Simulation summary

Compound; Symmetry; System; Method; Atomic volume [Å³ per atom]; lab value
tetragonal TiNbSb; I4/mmm; -; PBEsol; 19.0; -
orthorhombic CrSCl (chromium thiochloride); Pmmn; -1% biaxial strain in the (001) plane; rev-vdW-DF2; 19.6; -
tetragonal SrAg6Si2; P4/mmm; -; LDA; 17.7; -
cubic Sr2CoWO6 (strontium cobalt tungstate); Fm-3m; +1.6% biaxial strain in the (001) plane; PET-OMat-S (machine-learned potential); 13.2; unstrained Sr2CoWO6 (P21/c): volume 12.39 Å³/atom (diffraction)
hexagonal Mg4IrPtAl2; P-6m2; at 6 GPa; HSE06; 16.6; -
chalcopyrite cadmium silicon diarsenide; -; -2.25% biaxial strain in the (100) plane; r²SCAN; 23.4; -
cubic Laves phase erbium dialuminide; -; +1.6% biaxial strain in the (001) plane; PBEsol; 20.1; -
orthorhombic WTi2Al3; Amm2; -2.4% uniaxial strain along [001]; PBEsol; 15.3; -
In6AlAs6P; R3m; -1% biaxial strain in the (0001) plane; r²SCAN; 26.9; -
stannite copper cadmium tin sulphide; -; -; PET-OMat-S (machine-learned potential); 21.7; -
hexagonal Y3IrAl3SnGe; P-6; -; r²SCAN; 20.7; -
LiLuS2; R-3m; -; LDA; 18.1; -